Simulation summary

Ti3V2Ge3 (P63/mcm), -1.6% uniaxial strain along [0001]; DFT-r2SCAN; density of states within about 0.4 eV of the Fermi level 0.660 states/eV per atom; energy relative to the unstrained cell 4.395 meV/atom; uniaxial stress, positive in tension -5.731 GPa
MgAl (Fd-3m); AM05; density of states within about 0.4 eV of the Fermi level 0.465 states/eV per atom
In3Ga3N4As2 (P3m1), +1% biaxial strain in the (10-10) plane; DFT-PBEsol; density of states within about 0.4 eV of the Fermi level 0.086 states/eV per atom
β-Co, (111)-layered antiferromagnetic order; DFT-PBEsol; density of states within about 0.4 eV of the Fermi level 2.166 states/eV per atom; largest spin moment on one atom 0.000 μB; energy relative to the ferromagnetic start 130.2 meV per Co atom [experimental value: Co (cubic close-packed (fcc), nanocrystalline, Fm-3m): ordered moment 1.8 μB (film, 21.6 nm, for Co, 300 K, SQUID magnetometry)]
Nb₄TiZrN₆ (C2, monoclinic), pressure: 6 GPa; DFT-PBEsol; density of states within about 0.4 eV of the Fermi level 0.395 states/eV per atom
Ti2Hf3Nb2C7 (Imm2), -0.75% biaxial strain in the (001) plane; DFT-PBEsol; density of states within about 0.4 eV of the Fermi level 0.244 states/eV per atom; energy relative to the unstrained cell 2.478 meV/atom; mean in-plane stress, positive in tension -4.644 GPa
Se3MoO12 (P4mm); DFT-PBE; density of states within about 0.4 eV of the Fermi level 0.312 states/eV per atom
NiO, freestanding sheet, in the CuO lattice; rSCAN; density of states within about 0.4 eV of the Fermi level 0.607 states/eV per atom; spin polarisation near the Fermi level -53.40 %; largest spin moment on one atom 1.109 μB